Q: What does HSE06 give for delafossite cuprous aluminate (R3̄m) (uniaxially strained by +2% along [0001])?
A: The theoretical Eg (direct) is 4.012 eV.

In experiments on unstrained Cu2ZnSiS4 (wurtz-stannite, Pmn21), the band gap is 2.97 eV (300 K, indirect).
Q: What does r²SCAN give for Cu₂ZnSiS₄ (copper zinc silicon sulfide) (Pmn2₁) (+0.75% biaxial strain parallel to (001))?
A: The theoretical band gap is 1.72 eV.

Task: estimate the r2SCAN+D3(BJ) result for YGa2AlN4 (Pmm2) (remark: without LO-TO splitting).
Answer: highest optical phonon frequency at Γ 761 1/cm

Task: estimate the PBEsol result for InTi₄MgN₂ (P6̄m2).
Answer: ρ(300 K) 57.0 μΩ·cm

Q: What does r2SCAN+rVV10 give for h-boron nitride (P6₃/mmc) (+4.5% shear deformation between [11̄00] and [0001])?
A: The strain-induced change in total energy is 0.333 meV atom⁻¹ and the σ_shear is 0.271 GPa.

Task: estimate the HSE06 result for HgCu₂Br₂I₂ (P1).
Answer: enthalpy of formation -0.53 eV atom⁻¹

Task: estimate the r²SCAN result for ZnRu₂Y₂ (Immm) (+1.2% shear deformation between [010] and [100]) (remark: without LO-TO splitting).
Answer: highest optical phonon frequency at Γ 210 1/cm

Task: estimate the HSE06 result for MgPbHg2S4 (Cm) (on the lattice of MgCdHg2S4).
Answer: theoretical Eg (direct) 1.891 eV

Q: What does MACE-MPA-0 (machine-learned potential) give for MgAgCaSi₂ (I4̄m2) (in the unit cell of CaAgZnSi₂)?
A: The minimum optical phonon frequency ω_min at the Γ point (imaginary modes negative) is 88.14 1/cm.

Q: What does PBEsol give for TiCsO₆Cl (P312) (+1.2% biaxial strain parallel to (0001)) (remark: doubtful)?
A: The orientationally averaged electronic relative permittivity εr,∞ is 4.037 and the long-wavelength refractive index n∞ averaged over polarisation directions is 2.009.

Q: What does r²SCAN give for CdCaBaAs₂ (Cmc2₁)?
A: The enthalpy of formation is -1.19 eV atom⁻¹.

Task: estimate the HISS result for RaS₂ (C2/c) (remark: without LO-TO splitting).
Answer: highest optical phonon frequency at Γ 518 1/cm

Q: What does r²SCAN give for AgNi₂Y₃ (P4/mmm)?
A: The DOS within ~0.2 eV of EF is 0.709 states/eV per atom.

Q: What does PBEsol give for Al₅As₂P₃ (R3m) ((0001)-plane biaxial strain: +1.5%, cell clamped out of plane)?
A: The strain-induced change in total energy is 5.783 meV atom⁻¹ and the average in-plane normal stress (+ tensile, − compressive) is 2.799 GPa.

Task: estimate the PET-OMat-S (machine-learned potential) result for InMgCa (P4/nmm) (P = 2 GPa).
Answer: mean atomic volume 26.8 Å^3/atom

Q: What does HSE12 give for ZnMg₂S₂Te (Cmc2₁)?
A: The theoretical band gap is 3.79 eV.

Task: estimate the PBEsol result for AlIr₂ZrCa (I4̄m2).
Answer: minimum optical phonon frequency ω_min at the Γ point (imaginary modes negative) 103.5 1/cm, basal-plane ρe-ph at 300 K 33.45 μΩ·cm, ρc (phonon-limited, 300 K) 27.33 μΩ·cm, λe-ph 0.304 and electron mean free path λ (300 K) 6.322 nm

Task: estimate the PBEsol result for HfCaF₆ (Fm3̄m).
Answer: theoretical Eg (direct) 7.500 eV

Task: estimate the optB88-vdW result for GaY₂Te (R3̄m) (in the unit cell of La₂GaTe).
Answer: DOS within ~0.2 eV of EF 0.579 states/eV per atom and mean magnitude of the group velocity on the Fermi surface 3.944 10⁵ m/s

Q: What does HLE17 give for SnThK₂Se₄ (P2/m)?
A: The hole eff. mass (directional harmonic avg.) is 0.890 m_0.

Task: estimate the PBEsol result for HfFe3Al2 (Cmmm).
Answer: mean atomic volume 12.7 Å^3/atom

Q: What does DD-PBE0 give for Ag₃PO₄ (silver orthophosphate) (P3̄m1) (uniaxially strained by +1% along [112̄0], zero transverse strain)?
A: The theoretical band gap is 2.39 eV.

Q: What does PBEsol give for VLi₃S₃Se (R3m)?
A: The εs is 4.3.

Measurements on H4NF (P63mc) find a volume of 10.17 Å³/atom (diffraction).
Q: What does HSE06 give for H₄NF-III?
A: The mean atomic volume is 5.9 Å^3/atom.

Q: What does PBEsol give for CdZnMg₂Se₄ (Cm) (+2% biaxial strain parallel to (010))?
A: The εs is 9.1.

Task: estimate the PBEsol result for Al₃YO₆ (R3) (uniaxially strained by +2.25% along [0001]).
Answer: mean atomic volume 9.7 Å^3/atom

Task: estimate the PBEsol result for ZnK₂Cs₂As₂ (R3̄m).
Answer: C13 4.58 GPa, C33 36.86 GPa, C44 5.00 GPa, isotropic Poisson ratio (VRH) 0.277, longitudinal sound velocity vl (polycrystalline) 2.648 km s⁻¹ and aggregate shear-wave velocity VS 1.470 km s⁻¹

Task: estimate the optB86b-vdW result for Ti₃ZrN₂ (Imma) (P = 2 GPa).
Answer: DOS within ~0.4 eV of EF 0.546 states/eV per atom

Task: estimate the r2SCAN+D3(BJ) result for Ag₂YLaTe₄ (P2₁).
Answer: enthalpy of formation -1.12 eV atom⁻¹

Q: What does HSE06 give for CdMn₃N (Pm3̄m) (in the unit cell of Mn₃ZnN)?
A: The magnetization M is 2.22 μ_B/atom.

Task: estimate the r2SCAN+SOC result for AgIrTi₄ (P4/mmm) (P = 2 GPa).
Answer: mean atomic volume 16.1 Å^3/atom

Task: estimate the rVV10 result for Cd3GeI8 (R-3m) (+1% biaxial strain in the (0001) plane).
Answer: mean atomic volume 37.2 Å^3/atom